{"formula": "InCaI3", "sg": "Cmcm", "xc": "r2SCAN", "atomic volume [Å³ per atom]": 40.2}
{"formula": "In2RaBr6", "sg": "R3", "xc": "rVV10", "atomic volume [Å³ per atom]": 38.6}
{"formula": "Hg3ZnSTe3", "sg": "R3m", "xc": "PBEsol", "atomic volume [Å³ per atom]": 30.3}
{"formula": "Ir2TiAl4", "sg": "R-3m", "xc": "r2SCAN", "atomic volume [Å³ per atom]": 15.3}
{"formula": "In2CoNiSb2", "sg": "R3m", "case": "+1% biaxial strain in the (10-10) plane", "xc": "PET-OMat-S (machine-learned potential)", "atomic volume [Å³ per atom]": 20.4}
{"formula": "Cu2AuNi", "sg": "R3m", "xc": "N12", "atomic volume [Å³ per atom]": 13.0}
{"formula": "Mn2LaSi2", "sg": "I4/mmm", "experiment": "volume 17.96 Å³/atom (diffraction)", "xc": "HSE06", "remark": "doubtful", "atomic volume [Å³ per atom]": 19.5}
{"formula": "Sn2As2Te5", "sg": "Cm", "xc": "r2SCAN", "atomic volume [Å³ per atom]": 31.7}
{"formula": "infinite-layer FeCaO2", "sg": "P4/mmm", "experiment": "volume 12.69 Å³/atom (diffraction)", "xc": "PBEsol", "atomic volume [Å³ per atom]": 11.3}
{"formula": "Hf2WSn3", "sg": "R-3m", "xc": "mBEEF", "atomic volume [Å³ per atom]": 20.5}
{"formula": "Al3Cu2Ag", "sg": "P-3m1", "xc": "r2SCAN", "atomic volume [Å³ per atom]": 14.1}
{"formula": "AlTa8", "sg": "I4/mmm", "xc": "r2SCAN+SOC", "atomic volume [Å³ per atom]": 17.8}